How well do first-principles methods describe EuPS3 (P21/c)?

### Volume
| source | value | notes |
|---|---|---|
| PBE | 23.72 Å³/atom | calculated |
| r2SCAN | 23.37 Å³/atom | calculated |
| experiment | 23.32 Å³/atom | diffraction |